Computed values

## rock-salt SrS (space group Fm-3m, no. 225), +1% uniaxial strain parallel to [001]
PBEsol+D3(BJ) results
atomic volume: 25.8 Å³/atom
experiment: unstrained SrS (Fm-3m): volume = 27.27 Å³/atom (diffraction)

## Ba<sub>2</sub>ZrTiO<sub>6</sub> (space group P4/mmm, no. 123), P = 12 GPa
rigid-ion Morse (force field) results
atomic volume: 13.0 Å³/atom

## MgCdZnTe<sub>3</sub> (space group P3m1, no. 156), -0.5% (0001) biaxial strain
SevenNet-l3i5 (machine-learned potential) results
atomic volume: 33.2 Å³/atom

## SnWO5 (space group Pm), +3.6% uniaxial strain along [001]
DFT-PBE results
atomic volume: 14.2 Å³/atom

## InGa<sub>2</sub>As<sub>3</sub> (space group Imm2, no. 44)
DFT-PBE results
atomic volume: 25.6 Å³/atom

## AgIn (space group P4/mmm, no. 123), +2.4% (001) biaxial strain
PET-OMat-S (machine-learned potential) results
atomic volume: 21.6 Å³/atom

## In<sub>2</sub>GaP<sub>3</sub> (space group P3m1, no. 156)
GFN1-xTB (tight binding) results
atomic volume: 24.9 Å³/atom

## Ga<sub>4</sub>P<sub>2</sub>AsSb (space group Pmm2, no. 25)
DFT-PBE results
atomic volume: 23.7 Å³/atom

## L12 Fe<sub>3</sub>Pt
DFT-PBEsol results
atomic volume: 12.4 Å³/atom
experiment: volume = 14.49 Å³/atom (diffraction)

## In3AsSb2 (space group I-4m2), +1.5% biaxial strain in the (100) plane
DFT-PBEsol results
atomic volume: 33.1 Å³/atom

## Mg<sub>2</sub>Hg<sub>2</sub>Se<sub>3</sub>Te (space group P3m1, no. 156)
DFT-PBE results
atomic volume: 30.5 Å³/atom

## defect chalcopyrite CdGa<sub>2</sub>Te<sub>4</sub>, +2% (100) biaxial strain
PET-OMAD-S+D3(BJ) (machine-learned potential) results
atomic volume: 30.1 Å³/atom
experiment: unstrained CdGa2Te4 (I-4): volume = 31.32 Å³/atom (diffraction)

## Si<sub>2</sub>GeSn (space group Pmm2, no. 25), -2.4% (001) biaxial strain
WC results
atomic volume: 23.3 Å³/atom

## Sn<sub>2</sub>Ge<sub>3</sub>Si<sub>3</sub> (space group Cm, no. 8), +0.8% uniaxial strain parallel to [001]
r²SCAN+rVV10 results
atomic volume: 24.5 Å³/atom

## Mg<sub>2</sub>CdCaSe<sub>4</sub> (space group Cm, no. 8)
SevenNet-l3i5 (machine-learned potential) results
atomic volume: 29.7 Å³/atom

## c-Si
PET-OMat-S (machine-learned potential) results
atomic volume: 20.4 Å³/atom
experiment: volume = 20.02 Å³/atom (298 K, diffraction)

## ScInSi<sub>2</sub>O<sub>7</sub> (space group C2, no. 5), +1% (001) biaxial strain
DFT-PBEsol results
atomic volume: 11.9 Å³/atom

## WAlN<sub>2</sub> (space group Pmm2, no. 25)
DFT (LDA) results
atomic volume: 9.4 Å³/atom

## Se (space group P3<sub>1</sub>21, no. 152), +3% (0001) biaxial strain
r²SCAN+rVV10 results
atomic volume: 28.2 Å³/atom
experiment: unstrained Se (P3121): volume = 26.10 Å³/atom (diffraction)

## CdSnS<sub>3</sub> (space group R3m, no. 160), -1.5% uniaxial strain parallel to [1-100]
DFT (LDA) results
atomic volume: 20.5 Å³/atom

## Ag<sub>3</sub>BO<sub>3</sub> (space group R32, no. 155)
DFT-PBEsol results
atomic volume: 12.8 Å³/atom
experiment: volume = 13.59 Å³/atom (diffraction)

## Ta<sub>2</sub>NbC<sub>2</sub>Si (space group I4mm, no. 107)
MACE-MPA-0 (machine-learned potential) results
atomic volume: 14.0 Å³/atom

## Nb<sub>3</sub>Ga (space group Pm-3m, no. 221)
PET-OMAD-S (machine-learned potential) results
atomic volume: 16.8 Å³/atom
experiment: Nb3Ga (Pm-3n): volume = 17.21 Å³/atom (diffraction)

## gamma-CuBr (space group F-43m)
DFT-r2SCAN results
atomic volume: 22.6 Å³/atom
experiment: volume = 23.03 Å³/atom (diffraction)